Calculated properties

With r2SCAN, we obtain for triclinic Cs1 S3 Si1 (No. 2) (under uniaxial strain of -0.75% in the [100] direction) a strain energy of 0.404 meV/atom and a longitudinal stress in uniaxial tension (+) or compression (−) of -0.603 GPa.

With PBEsol, we obtain for Fe2Pd (Fd-3m) a bulk modulus B0 of 199 GPa.

With PBEsol, we obtain for monoclinic Cd1 Li1 O2 Rb1 (No. 12) a calculated Eg^dir of 1.354 eV.

With rVV10, we obtain for tetragonal Hf2 Rh1 Zr1 (No. 123) (under uniaxial strain of +1.6% in the [110] direction) an average volume per atom of 20.4 Å³ per atom.

Calculations on tetragonal Au2 Cs1 Rb1 (No. 123) with OFR2 yield an average volume per atom of 34.9 Å³ per atom.

Calculations on orthorhombic As1 Mg1 P1 Sn1 (No. 24) with PET-MAD-S 1.6 (machine-learned potential) (remark: without LO-TO splitting) yield a top zone-centre optical mode of 332 cm^-1.

Calculations on Mg2NbPd3 (P4/mmm) with MACE-MPA-0 (machine-learned potential) (remark: without LO-TO splitting) yield a top zone-centre optical mode of 272 cm^-1.

With HSE06, we obtain for monoclinic F1 O3 Se1 Y1 (No. 11) (under uniaxial strain of +1.5% in the [100] direction) a calculated bandgap energy of 5.49 eV.

With PBEsol, we obtain for orthorhombic Al5 Mo3 (No. 65) a bulk modulus B0 of 166 GPa.

Calculations on rhombohedral C1 O3 Sr1 (No. 160) (under uniaxial strain of +1.5% in the [0001] direction) with PBE0-1/3 yield a calculated bandgap energy of 7.81 eV.

With r2SCAN, we obtain for orthorhombic In4 N1 P1 Sb2 (No. 38) (remark: without LO-TO splitting) a top zone-centre optical mode of 417 cm^-1.

Calculations on L-Mg2NF (under 20 GPa) with LAK yield an average volume per atom of 9.5 Å³ per atom. Measurements on Mg2NF (I41/amd) at ambient pressure find a volume of 11.00 Å³/atom (diffraction).